{"formula": "V3Cr", "sg": "P4/mmm", "xc": "PBEsol", "volume [Å^3/atom]": 12.4}
{"formula": "ZrMoW2N2", "sg": "Amm2", "xc": "HSE06", "volume [Å^3/atom]": 13.0}
{"formula": "SiCl₃", "sg": "R-3", "case": "at 2 GPa", "xc": "PET-OMAD-S+D3(BJ) (machine-learned potential)", "volume [Å^3/atom]": 23.5}
{"formula": "Ti₄CrC₄", "sg": "I4/m", "xc": "HSE06", "volume [Å^3/atom]": 11.0}
{"formula": "MgAgGaSe₂S", "sg": "P1", "xc": "HSE06", "volume [Å^3/atom]": 24.4}
{"formula": "Ti₂TaW₅", "sg": "C2/m", "case": "(001) in-plane biaxial strain of +4.5%", "xc": "HSE06", "volume [Å^3/atom]": 16.8}
{"formula": "TiRuAgPt", "sg": "Pmmm", "xc": "AM05", "volume [Å^3/atom]": 14.7}
{"formula": "B3 BeS", "case": "+1% axial strain in the [110] direction", "xc": "r²SCAN+D3(BJ)", "volume [Å^3/atom]": 14.4}
{"formula": "Mg₂Cd₃Se₃Te₂", "sg": "R3m", "case": "-1.2% axial strain in the [0001] direction", "xc": "SevenNet-0 (machine-learned potential)", "volume [Å^3/atom]": 31.1}
{"formula": "GaBP₂", "sg": "P-4m2", "case": "(110) in-plane biaxial strain of +1.2%", "xc": "PBEsol", "volume [Å^3/atom]": 15.7}
{"formula": "MgLa₃Y₂", "sg": "P4/mmm", "case": "+0.75% axial strain in the [110] direction", "xc": "OFR2", "volume [Å^3/atom]": 33.1}
{"formula": "Mg₂SSe", "sg": "P-4m2", "case": "(100) in-plane biaxial strain of +1.5%", "xc": "rSCAN", "volume [Å^3/atom]": 24.7}
{"formula": "GeSn5C2", "sg": "Pmm2", "xc": "HSE06", "volume [Å^3/atom]": 22.8}
{"formula": "WTa3", "sg": "Immm", "xc": "SG4", "volume [Å^3/atom]": 17.1}
{"formula": "GaNH₂", "sg": "P3m1", "xc": "r²SCAN+rVV10", "volume [Å^3/atom]": 10.2}
{"formula": "MgZnSSe", "sg": "P6₃mc", "xc": "LDA", "volume [Å^3/atom]": 21.7}
{"formula": "SrSnNb2O8", "sg": "C2/m", "xc": "HSE12s", "volume [Å^3/atom]": 16.4}
{"formula": "LiHSe", "sg": "Cc", "case": "+0.8% uniaxial strain along [001]", "xc": "PET-OMat-S (machine-learned potential)", "volume [Å^3/atom]": 18.7}
{"formula": "MgHg3ZnTe5", "sg": "R3m", "xc": "HISS", "volume [Å^3/atom]": 33.2}
{"formula": "In₃SbS₃", "sg": "Cm", "xc": "HSE06", "volume [Å^3/atom]": 31.5}
{"formula": "CsZnAs", "sg": "P6₃/mmc", "xc": "r²SCAN", "volume [Å^3/atom]": 30.8}
{"formula": "Sn₃Ge₅", "sg": "I-42m", "xc": "PBEsol", "volume [Å^3/atom]": 21.6}
{"formula": "Ba₂HfS₂Se₂", "sg": "I4/mmm", "case": "(001) in-plane biaxial strain of +2.4%", "xc": "SG4", "volume [Å^3/atom]": 28.7}
{"formula": "2H-WSe2", "sg": "P63/mmc", "case": "at 1.5 GPa", "xc": "LDA", "volume [Å^3/atom]": 18.9, "experiment": "WSe2 (P63/mmc) at ambient pressure: volume = 20.26 Å³/atom (diffraction)"}